Simulation summary

Li2TiO3 (Cmc21), temperature: 300 / Boltzmann equation in r²SCAN / lattice thermal conductivity (κxx + κyy + κzz)/3 at room temperature in r2SCAN: 12.2 W/(m K) [measured: Li2TiO3 (C2/c): thermal conductivity = 3 W/(m K) (polycrystal, 300 K, laser flash diffusivity and heat capacity)]
alpha-Bi2O2(SeO3) (Aem2) / HSE06 / calculated direct gap Eg^dir: 4.42 eV / calculated energy gap including spin-orbit interaction: 3.78 eV / density ρ: 7.24 g/cc / E_compound − E_competing phases: -48 meV/atom
triclinic P2Se2S (P1) / r²SCAN+D4 / mean atomic volume: 25.4 Å^3/atom
BaCu2GeSe4 (I222) / r2SCAN / enthalpy of formation: -0.81 eV atom⁻¹
trigonal RbKWO4 (P3m1) / r2SCAN / electronic dielectric constant: 2.52 / lowest optical phonon frequency at Γ: -82 cm^-1 / wavenumber of the highest vibrational mode at the Brillouin zone center with TO–LO splitting: 957 cm^-1
monoclinic CdGeSiO5 (C2/c) / a calculation of effective masses (r²SCAN on HSE06's structure, without spin-orbit coupling) / lowest hole effective mass in any crystal direction: 1.84 m_e / hole effective mass in the heaviest direction: 36.25 m_e / vertical energy spacing from the valence band edge to the next band below: 0.37 eV / smallest vertical gap to the next band up among states near the conduction band edge: 2.49 eV / closest approach in energy of the top valence band to the next lower band around the VBM: 0.08 eV
AuGa2Al3 (Cmcm) / PBEsol / mean atomic volume: 17.8 Å^3/atom
cubic Y3Cu3Sb4 (I-43d) / r2SCAN / density ρ: 7.16 g/cc / E_compound − E_competing phases: 8 meV/atom / cohesive energy: 4.25 eV atom⁻¹
Rb2(CO2)2(C2O4) (C2/m) / HSE06 / enthalpy of formation: -1.45 eV atom⁻¹
tetragonal Li2NiRu3Si2 (P-4m2) / r2SCAN / enthalpy of formation: -0.41 eV atom⁻¹
Zr4CN3 (I4/mmm) / r2SCAN / magnetic moment: 0.00 μB per atom
LuSeBr (Pmmn) / r²SCAN+D4 / calculated VBM–CBM gap: 2.64 eV
Co2Ni3B4 (Immm) / r2SCAN / shear elastic modulus: 117.3 GPa / E: 303 GPa
hexagonal ScCuSn (P6_3mc) / PBEsol / electrical resistivity at 300 K: 19.0 μΩ·cm
trigonal SrMg2As2 (P-3m1) / r²SCAN+rVV10 / mean atomic volume: 24.8 Å^3/atom
tetragonal Na3BN2 (P4_2/mnm) / an independent-particle absorption spectrum (r²SCAN+rVV10, shifted to HSE06's gap) / independent-particle electronic dielectric constant: 3.20 / Abbe number: 20.0 / difference in optical absorption threshold between polarizations: 0.25 eV / calculated optical absorption edge minus bandgap: 0.68 eV
cubic HgBeF2 (Fd-3m) / HSE06+D3 / calculated VBM–CBM gap: 0.99 eV
ThSe (P63/mmc) / r2SCAN / magnetic moment: 0.00 μB per atom
monoclinic NaTlO (P2_1/m) / r²SCAN+rVV10 / magnetic moment: 0.00 μB per atom
triclinic K2Be2O3 (P-1) / r2SCAN / density ρ: 2.15 g/cc / E_compound − E_competing phases: 64 meV/atom / cohesive energy: 4.80 eV atom⁻¹
tetragonal Ni2Zn3 (I4/mmm) / r2SCAN / mean atomic volume: 12.1 Å^3/atom
tetragonal NaBeP (P4/nmm) / r²SCAN+rVV10 / mean atomic volume: 15.5 Å^3/atom
tetragonal ScCo2B2 (I4/mmm) / PBEsol / electrical resistivity at 300 K: 9.5 μΩ·cm
RbMoOCl5 (Imm2) / r²SCAN+rVV10 / enthalpy of formation: -1.53 eV atom⁻¹
monoclinic CaLuC4 (C2/m) / r2SCAN / density ρ: 5.18 g/cc / cohesive energy: 6.37 eV atom⁻¹ / Fermi-level density of states: 0.15 per eV per atom
monoclinic Na2ZnSiO4 (Pc) / at 0 K, r²SCAN / max. clamped EO coefficient rij: 0.94 pm/V / maximum clamped electro-optic figure of merit n³r: 4.0 pm/V / best-direction ratio of clamped n³r to the dielectric constant along the field: 0.68 pm/V
alpha-SnS / r2SCAN / conduction-band density of states effective mass: 0.49 m_e / lightest principal electron mass: 0.24 m_e / effective electron mass mn* in the direction of largest mass: 0.49 m_e / energy separation to the next conduction band at the CBM: 0.98 eV / hole density-of-states effective mass: 1.65 m_e / lowest hole effective mass in any crystal direction: 0.50 m_e [measured: electron mass = 0.45 m_e (density-of-states, approximate), hole mass = 0.95 m_e (orthorhombic, density-of-states)]
orthorhombic KRhGeO4 (Pnma) / r2SCAN / density ρ: 4.75 g/cc / E_compound − E_competing phases: -19 meV/atom / cohesive energy: 4.67 eV atom⁻¹
tetragonal Zr2TiAlH (P4/mmm) / linear response in PBEsol / λe-ph: 0.59
trigonal LuWSe2Br3 (P3) / r²SCAN+rVV10 / magnetic moment: 0.00 μB per atom
hexagonal Os2B3 (P6_3/mmc) / r2SCAN / mean atomic volume: 9.6 Å^3/atom
orthorhombic ZnPt3O6 (Cmmm) / HSE06 / calculated VBM–CBM gap: 1.23 eV